In the lab, BaH8O5 (Pnma) shows a volume of 9.28 Å³/atom (diffraction). Calculations on Ba(OH)2·3H2O [Pm] with r²SCAN yield a volume of 9.8 Å³/atom. Calculations on Sr₂MnRuO₆ [P4/mcc] with r2SCAN+U yield a volume of 12.0 Å³/atom. Calculations on GdTa₂BeB₅ [P6₃/mmc] with r²SCAN yield a volume of 10.3 Å³/atom. Calculations on Cd2VO3(PO4) [Cm] with r2SCAN+U yield a volume of 13.3 Å³/atom. Calculations on KTaSe3 [Pna21] with r2SCAN+rVV10 yield a volume of 27.1 Å³/atom. Calculations on LiMnF₃ [Fddd] with r²SCAN yield a volume of 12.2 Å³/atom. With PBE, we obtain for Cs₄PbMnTe₄ [I4̄] a volume of 46.7 Å³/atom. Calculations on MnFeCo₂ [P4/mmm] with r²SCAN yield a volume of 11.5 Å³/atom. Calculations on BeB₂N₂ [P6₃/mmc] with r²SCAN yield a volume of 6.1 Å³/atom. Calculations on LiCrSe₂ [Pnnm] with r²SCAN yield a volume of 17.7 Å³/atom. With r²SCAN, we obtain for Na₂NiSe₂ [Cmc2₁] a volume of 21.2 Å³/atom. Calculations on FePdCl₆ [C2] with r2SCAN+U+rVV10 yield a volume of 27.9 Å³/atom. Calculations on TcCo2Pd2 [P63/mmc] with r²SCAN yield a volume of 13.3 Å³/atom. Calculations on TlReOCl₅ [Cc] with r2SCAN+rVV10 yield a volume of 24.0 Å³/atom. Calculations on CeRh6Sb [Fm-3m] with PBE yield a volume of 16.0 Å³/atom. With r²SCAN, we obtain for HfTi2Ni9 [C2/m] (no spin) a volume of 11.8 Å³/atom.